In2SeS (Pm), sheet, 2 layers by rev-vdW-DF2 => calculated smallest direct gap 1.171 eV
hexagonal TaW2N3 (P-6m2), neutral N self-interstitial, 24-site supercell by DFT-LDA => density of states within about 0.4 eV of the Fermi level 0.379 states/eV per atom
trigonal In2AlP2Sb (P3m1), neutral missing In atom (site 1 of 4), 36-site supercell by PBE+D3(BJ) (remark: doubtful) => net spin moment of the cell 0.031 μB, largest spin moment on one atom 0.007 μB
zinc blende CdTe, (110) face, 9.2 Å thick layer by DFT (PBEsol) => ionization potential 5.28 eV [observed: ionisation energy = 5.8 eV ((110) face)]
monoclinic GeSi2N4 (Pm) by LAK => calculated widest gap near the Fermi level 4.693 eV, calculated gap between filled and empty levels 4.693 eV
monoclinic InGaAl2N4 (Cm) by DFT (PBE) (remark: doubtful: it includes the strain energy of another functional's geometry) => formation energy -0.71 eV/atom
trigonal K2NaCl3 (P-3m1), Rb substituting for K, 1 out of 8 by DFT (PBEsol) => lattice constant a 4.254 Å, lattice constant c 10.54 Å, mean distance from the doped site to its 6 nearest neighbours 3.157 Å, change in volume per atom 1.443 %
corundum (Al2O3), (0001) face, 8.7 Å thick layer by DFT (PBEsol) (remark: doubtful: it includes the strain energy of another functional's geometry) => surface energy 1.75 J/m2 [observed: Al2O3 (R-3c): mean surface energy = 1 J/m² (from equilibrium with liquid nickel, sessile drop)]